DFT results

Cd2Hg2STe3 in Pm, -2.4% biaxial strain in the (100) plane
functional: DFT-PBEsol
d_max from Hg to its first coordination shell: 2.820 Å
(100) out-of-plane strain: 3.345 %

Mg2PbP2 in P-4m2
functional: hybrid DFT (HSE06)
calculated energy gap: 0.00 eV

MnTe (manganese telluride) in Cmcm, uniaxial strain ∥ [010]: -3%
functional: DFT-PBEsol
d_max from Mn to its first coordination shell: 2.937 Å
⟨ε⊥⟩: 1.539 %

rocksalt indium arsenide in Fm-3m
functional: DFT (r2SCAN)
elastic constant C44: 23.56 GPa
isotropic Poisson ratio (VRH): 0.300
isotropic aggregate VP: 4.154 km/s
polycrystalline transverse sound velocity: 2.221 km/s
elastic-constant Debye temperature TD: 259.7 K
experiment: InAs (F-43m): Poisson's ratio 0.3, longitudinal speed of sound 4.28 km/s, transverse speed of sound 2.35 km/s, Debye temperature 249 K (bulk value)

Na2ZnBr4 in Pnma, under biaxial strain of -0.8% in the (001) plane
functional: DFT-PBEsol
direction-averaged hole mass mh (harmonic mean): 1.051 m0
strain energy per atom: 0.415 meV per atom
average in-plane stress (tensile positive): -0.178 GPa

wurtzite GaAs in P63mc, +2.4% uniaxial strain along [11-20]
functional: GFN1-xTB (tight binding)
strain energy per atom: 3.255 meV per atom
uniaxial stress σ (positive in tension): 1.784 GPa

MnAu in Pm-3m
functional: DFT-PBE
remark: not the ground state
calculated energy gap: 0.00 eV
experiment: MnAu (phase not stated): band gap 0 eV (metallic, no gap)

MnPS3 (manganese phosphorus trisulfide) in C2/m, (001) biaxial strain, ε∥ = +1.6%, ε⊥ = 0
functional: DFT (LDA)
maximum atom-resolved spin moment: 4.201 μ_B
experiment: unstrained MnPS3 (monoclinic layered, antiferromagnetic, C2/m): ordered moment 4.43 μB (for Mn, neutron powder diffraction)

Gd5Au9Zn3Si4 in P-6
functional: PBE+U
volume per atom: 19.6 A^3/atom

ZrO2 in P42/nmc, -4.5% biaxial strain in the (100) plane
functional: GW (G₀W₀@PBE)
calculated minimum direct energy gap: 5.288 eV
experiment: ZrO2 (tetragonal, P42/nmc): smallest direct gap 5.87 eV (film, nanostructure, 5 nm layers in Al2O3 nanolaminate, Al2O3 absorption subtracted, optical transmission and reflection)

GeBi4Te7 in P-3m1
functional: rVV10
lattice parameter a: 4.459 Å
lattice parameter c: 24.24 Å
density: 7.170 g/cm³
avg. NN distance rNN: 3.122 Å
shortest center-to-vertex distance in the Te coordination polyhedron: 3.076 Å
d_max from Te to its first coordination shell: 3.325 Å
experiment: a = 4.351 Å (trigonal), density 7.61 g/cm³ (hexagonal)

ordered AlP0.25As0.5Sb0.25 in Pmm2, uniaxial strain ∥ [001]: -0.5%
functional: DFT-PBEsol
lattice parameter a: 4.074 Å
lattice parameter b: 4.076 Å
lattice parameter c: 11.42 Å
density: 3.596 g/cm³
avg. NN distance rNN: 2.465 Å
shortest center-to-vertex distance in the Al coordination polyhedron: 2.410 Å

GeSi2O6 in C2, (001) biaxial strain, ε∥ = +3%, ε⊥ = 0
functional: DFT (r2SCAN)
calculated minimum direct energy gap: 5.329 eV

Ca2H2ClBr in P4mm
functional: optB88-vdW
remark: without LO-TO splitting
highest-frequency Γ mode without LO–TO splitting: 1033 cm^-1

Cd in R-3m
functional: optB88-vdW
near-Fermi-level density of states (DOS, window half-width ≈ 0.2 eV): 0.347 states/eV per atom
average Fermi velocity: 14.14 10⁵ m/s
G_VRH: 8.88 GPa
Young's modulus (Voigt–Reuss–Hill average): 25.09 GPa
elastic constant C11: 50.12 GPa
elastic constant C12: 40.55 GPa
experiment: Cd (P63/mmc): Young's modulus 63 GPa; Cd (hcp (Mg type), P63/mmc): shear modulus 24.5 GPa

Au7Cu in C2/m
functional: EAM (force field)
G_VRH: 12.23 GPa
Young's modulus (Voigt–Reuss–Hill average): 35.87 GPa

Al3PAs2 in P3m1
functional: DFT (r2SCAN)
direction-averaged hole mass mh (harmonic mean): 0.300 m0
G_VRH: 47.11 GPa
Young's modulus (Voigt–Reuss–Hill average): 118.3 GPa
elastic constant C11: 152.3 GPa
elastic constant C12: 49.46 GPa

WRuN in P4/nmm, +2.4% uniaxial strain along [100], other dimensions held
functional: vdW-DF-cx
near-Fermi-level density of states (DOS, window half-width ≈ 0.2 eV): 0.726 states/eV per atom

MoCrO4 in Cmm2, uniaxial strain ∥ [100]: +1%
functional: DFT-PBE
lattice parameter a: 6.614 Å
lattice parameter b: 6.750 Å
lattice parameter c: 2.851 Å
density: 5.530 g/cm³
avg. NN distance rNN: 1.952 Å
shortest center-to-vertex distance in the O coordination polyhedron: 1.942 Å

Ga2AlP3 in Cmc2_1, ordered Cmc21 structure with 33% unlike-atom pairs
functional: DFT-PBEsol
energy per atom referenced to the Cmc21-ordered phase with 44% unlike pairs: -0.602 meV per atom

1T-HfS2 in P-3m1, -0.8% biaxial strain in the (0001) plane
functional: PBE+D3(BJ)
static dielectric constant: 30.3
experiment: unstrained HfS2 (CdI2 type, P-3m1): static permittivity 23.1 (in the basal plane, 298 K, from oscillator fit to reflectance, infrared reflectance)

Al3NPAs in P3m1, under biaxial strain of -0.8% in the (0001) plane
functional: CHGNet 0.3.0+D3(BJ) (machine-learned potential)
remark: doubtful: it relaxed to a cell whose proportions differ from the given one's by over 8%
volume per atom: 16.7 A^3/atom

RuCoSi4 in R-3m
functional: DFT (LDA)
near-Fermi-level density of states (DOS, window half-width ≈ 0.2 eV): 0.358 states/eV per atom

CsCl-type YRh
functional: DFT-PBE
remark: doubtful
near-Fermi-level density of states (DOS, window half-width ≈ 0.2 eV): 0.589 states/eV per atom
average Fermi velocity: 4.741 10⁵ m/s

ScGe2SbTe5 in P3m1
functional: rVV10
volume per atom: 30.7 A^3/atom

VW2CN2 in P3m1, 2 GPa
functional: DFT-PBEsol
volume per atom: 11.5 A^3/atom

CsMgF3 in Pm-3m, +3% uniaxial strain along [111]
functional: GW (G₀W₀@PBE)
calculated minimum direct energy gap: 10.34 eV

KNaGeF6 in F-43m
functional: DFT-PBEsol
effective mass of electrons: 0.66 m0

ordered MnSe0.5Te0.5 in Cm, under biaxial strain of -2% in the (010) plane
functional: PET-OMat-S (machine-learned potential)
volume per atom: 28.3 A^3/atom

CoCu3 in R-3m, under biaxial strain of -1.5% in the (11-20) plane
functional: WC
near-Fermi-level density of states (DOS, window half-width ≈ 0.2 eV): 0.657 states/eV per atom
average Fermi velocity: 4.220 10⁵ m/s
spin polarization near EF: -48.49 %
maximum atom-resolved spin moment: 1.494 μ_B

In4N2PAs in Pm
functional: PET-OMat-S (machine-learned potential)
formation energy from the elements: 0.10 eV per atom

SnSeTe, isolated sheet, both in-plane lattice constants changed by +3.6%
functional: DFT (r2SCAN)
remark: doubtful
ionization energy: 5.76 eV